formula	symmetry	case	observed	method	remark	result
Al (111) contact to single-layer Bi2Se3	-	-	-	r²SCAN+rVV10 with HSE06 band edges	this method failed a lab check: a barrier's change between two contacts, against spectra	barrier height Φ_Bn -0.976 eV; barrier height Φ_Bp 1.748 eV
HfAl4C4	P-3m1	-	-	r²SCAN with spin–orbit coupling	The undoped crystal's own electrons and holes change the coefficient by 10 μV/K or more up to 10²¹ per cm³ at 300 K, up to 10²¹ at 600 K and up to 10²¹ at 900 K, and the second set's often at heavier doping and lower temperature too. Those values, of which some even have their sign reversed, hang on the overlap, and on giving electrons and holes the same relaxation time. r2SCAN can close a real gap	conductivity-to-relaxation-time ratio (undoped, c direction, 300 K) 2.4 ×10¹⁸ per Ω m s; conductivity-to-relaxation-time ratio (undoped, c direction, 600 K) 2.5 ×10¹⁸ per Ω m s; conductivity-to-relaxation-time ratio (undoped, c direction, 900 K) 2.3 ×10¹⁸ per Ω m s
SnSe on BiTeI	-	-	-	HSE06 with a spin-orbit shift	unreliable, as it has next to no gap	calculated bandgap of BiTeI 0.974 eV; calculated bandgap of SnSe 1.510 eV
FeNi9Pt2	P4/mmm	-	-	r²SCAN with spin–orbit coupling	-	m_orb(Fe) for M ∥ c 0.049 Bohr magnetons; m_orb(Pt) for M ∥ c 0.108 Bohr magnetons; Fe orbital moment for magnetization along [110] 0.050 Bohr magnetons; Pt orbital moment for magnetization along [110] 0.108 Bohr magnetons
ordered Hg0.5Cd0.5Cl2	C2/m	-	-	r²SCAN+rVV10	-	zz component of the Hg electric-field-gradient tensor in its principal axis system 4.39 ×10²¹ V/m²; EFG asymmetry parameter η at the Hg site 0.16; absolute value of the nuclear quadrupole coupling constant of mercury 41.0 MHz; highest pure quadrupole resonance frequency of mercury 20.6 MHz
Al2CrO5	C2/c	-	-	r²SCAN with spin–orbit coupling	-	anisotropy constant K 0.27 MJ/m³; E_MCA 0.12 meV per magnetic atom; magnetocrystalline anisotropy field μ₀H_A 2.1 T; magnetic hardness parameter κ 1.80; theoretical maximum energy product 21 kJ/m³
LaFe2Ga2C	P4/mmm	-	-	r²SCAN with spin–orbit coupling	-	anisotropy constant K -0.21 MJ/m³; E_MCA -0.059 meV per magnetic atom
CsCeSe2	P63/mmc	-	-	r²SCAN+rVV10 shifted to the HSE06 gap	-	calculated excess of the optical onset over the energy gap 0.04 eV; η_max of an ideal 0.5 μm thick solar cell (direct transitions only) 3.2 %
Ba2AlTe4	P21/m	holes	-	r²SCAN with spin–orbit coupling	The undoped crystal's own electrons and holes change the coefficient by 10 μV/K or more up to 10²⁰ per cm³ at 300 K, up to 10²¹ at 600 K and up to 10²¹ at 900 K, and the second set's often at heavier doping and lower temperature too. Those values, of which some even have their sign reversed, hang on the overlap, and on giving electrons and holes the same relaxation time. r2SCAN can close a real gap. HSE06 gives these bands no gap	S at carrier concentration 1e+20 cm⁻³ and T = 600 K -1 uV/K; S at carrier concentration 1e+21 cm⁻³ and T = 600 K -4 uV/K
BaMnIrP2	I-4m2	-	-	r²SCAN	-	antiferromagnetic-to-paramagnetic transition temperature 340 K; spin-wave bandwidth 155 meV
Ba2InOsO6	Fm-3m	-	-	r²SCAN with spin–orbit coupling	-	anisotropy constant K 1.18 MJ/m³; E_MCA 1.0 meV per magnetic atom
MgPt2Si2	C2/m	-	-	r²SCAN	-	EFG asymmetry parameter η at the Si site 0.08
Sb0.34Se0.66 glass	-	-	-	r²SCAN with HSE06's shift	-	calculated Tauc gap 1.466 eV; refractive index at 1550 nm 3.114
ordered Mg0.4Zn0.6Se0.2S0.8	I-4m2	holes in the valence band	-	HSE06 with spin–orbit coupling	-	S at carrier concentration 1e+18 cm⁻³ and T = 900 K 782 uV/K; S at carrier concentration 1e+19 cm⁻³ and T = 900 K 583 uV/K; S at carrier concentration 1e+20 cm⁻³ and T = 900 K 385 uV/K; S at carrier concentration 1e+21 cm⁻³ and T = 900 K 188 uV/K
GeNbSe4	P21	-	-	r²SCAN+rVV10	-	electron effective mass 0.56 m₀
Rb3Ag2CuCl8	C2/m	-	-	r²SCAN+rVV10	-	NN Cu–Cl separation 2.22 angstrom; NN Ag–Cl separation 2.35 angstrom; NN Rb–Cl separation 3.13 angstrom
antifluorite Mg2Sn	Fm-3m	-	C44 = 36.6 GPa (sound velocities)	MS2	-	stiffness matrix element C33 79.0 GPa; stiffness matrix element C44 34.9 GPa; stiffness matrix element C66 34.9 GPa
HfNbAu	P4/nmm	-	-	r²SCAN	-	zz component of the Au electric-field-gradient tensor in its principal axis system -18.6 ×10²¹ V/m²; EFG asymmetry parameter η at the Au site 0.00; absolute value of the nuclear quadrupole coupling constant of gold 247 MHz; highest pure quadrupole resonance frequency of gold 123 MHz
IrZn2Si	P63/mmc	Ir-193 Mossbauer data	-	r²SCAN	-	ΔE_Q(Ir) -0.33 mm/s; zz component of the Ir electric-field-gradient tensor in its principal axis system -2.15 ×10²¹ V/m²; EFG asymmetry parameter η at the Ir site 0.00
Ca2LaIr	Cmcm	193Ir Mössbauer spectrum	-	r²SCAN+rVV10	-	ΔE_Q(Ir) -4.34 mm/s; zz component of the Ir electric-field-gradient tensor in its principal axis system -27.1 ×10²¹ V/m²; EFG asymmetry parameter η at the Ir site 0.47
tetragonal BaZrN2 (001) on tetragonal Pb2ZrTiO6 (110) [perovskite (100)]	-	-	-	r²SCAN+rVV10 with HSE06 band edges	this method missed its lab check	conduction band discontinuity ΔE_c (positive if higher in BaZrN2) -0.42 eV
Ba2SnSe2S2	P21/m	-	-	r²SCAN with spin–orbit coupling	-	undoped Seebeck coefficient at 900 K -143 uV/K
Sc3Ti	P63/mmc	-	-	r²SCAN with spin–orbit coupling	-	anisotropy constant K -0.034 MJ/m³; E_MCA -0.020 meV per magnetic atom
K3LuIr2O9	P63/mmc	Ir-193 Mossbauer data	-	r²SCAN	-	ΔE_Q(Ir) -0.67 mm/s; zz component of the Ir electric-field-gradient tensor in its principal axis system -4.37 ×10²¹ V/m²; EFG asymmetry parameter η at the Ir site 0.00